{"formula": "NbV3Pt6Zn2", "sg": "I4mm", "xc": "GGA-PBEsol", "density of states within about 0.4 eV of the Fermi level [states/eV per atom]": 0.632, "shear modulus (Hill average) [GPa]": 117.7, "Young's modulus (Hill average) [GPa]": 302.9, "highest zone-centre vibration of the computed cell [cm⁻¹]": 294.4, "energy of mixing from V2Pt3Zn and Nb2Pt3Zn in the P4/mmm structure [meV/atom]": 6.212, "Poisson's ratio (Hill average)": 0.287}
{"formula": "6H-zinc sulfide", "case": "at 3 gigapascals", "xc": "r2SCANh", "calculated smallest direct gap [eV]": 3.602, "observed": "ZnS (6H, P63mc) at ambient pressure: band gap 3.84 eV"}
{"formula": "CuAgHgSiSeTe3", "sg": "P1", "case": "on the lattice of NaAgHgSiSeTe3", "xc": "GGA-PBEsol", "remark": "without LO-TO splitting", "top optical phonon [cm⁻¹]": 379}
{"formula": "Ca2AuCuP2", "sg": "P-6m2", "case": "(10-10) biaxial strain, ε = -1%", "xc": "GGA-PBEsol", "calculated band gap [eV]": 0.00}
{"formula": "LaCoH6", "sg": "R-3m", "xc": "PBEsol+DMFT", "largest lasting moment of a d shell in the paramagnet [μB]": 0.035, "largest instantaneous moment of a d shell [μB]": 1.231}
{"formula": "PtS", "sg": "P42/mmc", "case": "-1.6% biaxial strain in the (110) plane", "xc": "SCAN+rVV10", "volume [Å³ per atom]": 18.0, "observed": "unstrained PtS (P42/mmc): volume 18.36 Å³/atom (diffraction)"}
{"formula": "Nb3Fe3Ni3InGa2", "sg": "Imm2", "xc": "LDA", "calculated band gap [eV]": 0.00}
{"formula": "Pr2CuNi3B4", "sg": "C222", "xc": "HISS", "calculated band gap [eV]": 0.00}
{"formula": "BaSn2O3", "sg": "Imma", "xc": "HSE", "volume [Å³ per atom]": 21.6}
{"formula": "Cs3KAg4O4", "sg": "P1", "xc": "GGA-PBEsol", "energy of formation [eV per atom]": -0.76}
{"formula": "BaSrMg", "sg": "F-43m", "xc": "AM05", "remark": "without LO-TO splitting", "top optical phonon [cm⁻¹]": 149}
{"formula": "In4PBi2Sb", "sg": "P-4m2", "xc": "optB88-vdW", "energy of formation [eV per atom]": -0.01}
{"formula": "ZB indium phosphide", "case": "+1.6% [110] uniaxial strain", "xc": "r²SCAN", "remark": "without LO-TO splitting", "top optical phonon [cm⁻¹]": 296, "observed": "unstrained InP (zinc blende, F-43m): highest zone-centre phonon 302 cm⁻¹ (confocal micro-Raman)"}
{"formula": "KHSe", "sg": "I4mm", "xc": "GLLB-SC", "hole mass (harmonic mean over directions) [m_e]": 1.216}
{"formula": "MgY2HfO6", "sg": "R-3", "case": "on the lattice of MgLa2HfO6", "xc": "r²SCAN", "lowest optical phonon at the zone centre (negative if imaginary) [cm⁻¹]": 121.3}
{"formula": "In2CO", "sg": "P-4m2", "xc": "HSE", "remark": "doubtful", "calculated band gap [eV]": 0.39}
{"formula": "KNa2PO3S", "sg": "Cm", "case": "(001) biaxial strain, ε = -1.5%", "xc": "HSE", "calculated smallest direct gap [eV]": 5.783}
{"formula": "ZnSc2SnN4", "sg": "I-4", "xc": "GGA-PBEsol", "static permittivity": 12.4}
{"formula": "YCuZnAl", "sg": "R3m", "xc": "LDA", "volume [Å³ per atom]": 17.4}
{"formula": "Ti2Se3", "sg": "R-3c", "xc": "r²SCAN", "remark": "without LO-TO splitting", "top optical phonon [cm⁻¹]": 315}
{"formula": "Rh5Cd", "sg": "P4/mmm", "case": "-1.2% [110] uniaxial strain", "xc": "HSE", "calculated band gap [eV]": 0.00}
{"formula": "RbBiO2", "sg": "C2/c", "xc": "GGA-PBEsol", "calculated band gap [eV]": 2.01}
{"formula": "SrPtGe3", "sg": "I4mm", "xc": "r²SCAN", "remark": "without LO-TO splitting", "top optical phonon [cm⁻¹]": 229}
{"formula": "Mg3CdHg2Se2Te4", "sg": "P1", "xc": "HSE", "energy of formation [eV per atom]": -0.78}